InBiO2 (space group P63/mmc) was studied in LDA, where its average volume per atom equals 18.6 Å³/atom.
Within SevenNet-0 (machine-learned potential), Bi2GaIn (space group P4/mmm) is found to have an average volume per atom of 28.4 Å³/atom.
Measurements on K2Te3 (Pnma) find a volume of 37.70 Å³/atom (diffraction). K2Te3 (space group Pnma) was studied in PBE+D3(BJ), where its average volume per atom equals 36.4 Å³/atom.
Within PBE, AsNb2O10Ta (space group Pm) (at a pressure of 2.5 GPa) is found to have an average volume per atom of 14.7 Å³/atom.
Within PET-MAD-S 1.6 (machine-learned potential), Ba2O6TiZr (space group Pmm2) ([001] axis strained uniaxially by +0.75%) is found to have an average volume per atom of 14.0 Å³/atom.
Within CHGNet 0.3.0 (machine-learned potential), C6Cu (space group P6/mmm) is found to have an average volume per atom of 9.1 Å³/atom.
As measured, FeNi (P4/mmm) has a volume of 11.49 Å³/atom (diffraction). Within revTPSS, FeNi (space group Pm-3m) is found to have an average volume per atom of 11.1 Å³/atom.
Experimentally, O3PbTi (P4mm) has a volume of 12.62 Å³/atom (298 K, diffraction). tetragonal O3PbTi was studied in PET-MAD-S 1.6 (machine-learned potential), where its average volume per atom equals 13.1 Å³/atom.
Within SCAN, Y3PbC (space group Pm-3m) is found to have an average volume per atom of 23.5 Å³/atom.
HfZrN2 (space group P3m1) was studied in PBEsol, where its average volume per atom equals 11.6 Å³/atom.
Within optB86b-vdW, GeSi3 (space group R3m) is found to have an average volume per atom of 20.9 Å³/atom.
Within PBE, Al2As5Ga2In (space group Cm) (under biaxial strain of -1% in the (001) plane) is found to have an average volume per atom of 24.4 Å³/atom.
defect chalcopyrite Ga2S4Zn (space group I-4) ([100] axis strained uniaxially by +1%) was studied in r²SCAN, where its average volume per atom equals 21.0 Å³/atom.
Within MACE-MPA-0+D3(BJ) (machine-learned potential), Mo4S7Se (space group P3m1) (at a pressure of 1 GPa) is found to have an average volume per atom of 17.8 Å³/atom.
Within PBEsol, Mn4NiZn5 (space group Cmmm) (under biaxial strain of +1% in the (001) plane) is found to have an average volume per atom of 12.4 Å³/atom.
In experiments on CrSi2 (P6422) at ambient pressure, the volume is 12.02 Å³/atom (diffraction). C40 CrSi2 (at a pressure of 4.5 GPa) was studied in LDA, where its average volume per atom equals 11.2 Å³/atom.
O4SiSn (space group P-6m2) was studied in WC, where its average volume per atom equals 22.5 Å³/atom.
Experiment gives Ge2Ti (Fddd) a volume of 15.97 Å³/atom (diffraction). Within PBEsol, Ge2Ti (space group P6/mmm) is found to have an average volume per atom of 16.0 Å³/atom.
Within PBEsol, O7Si2SnZn (space group C2) is found to have an average volume per atom of 11.3 Å³/atom.
C4Ta2TiV5 (space group P3m1) (under biaxial strain of -1.5% in the (0001) plane) was studied in PBE, where its average volume per atom equals 11.8 Å³/atom.
Within PET-OMAD-S (machine-learned potential), HINi (space group P6_3/mmc) ([0001] axis strained uniaxially by +0.75%) is found to have an average volume per atom of 17.0 Å³/atom.
Experiment gives unstrained PbSe (Fm-3m) a volume of 28.67 Å³/atom (298 K, diffraction). Within GFN1-xTB (tight binding), rock salt PbSe (under biaxial strain of -1.6% in the (001) plane) is found to have an average volume per atom of 25.2 Å³/atom.
Within PBEsol, GeN2OSi (space group Cc) (Cc ordered phase, 71% dissimilar pairs) is found to have an average volume per atom of 12.9 Å³/atom.
Fe7Ni (space group C2/m) (under biaxial strain of +1% in the (001) plane) was studied in EAM (force field), where its average volume per atom equals 11.7 Å³/atom.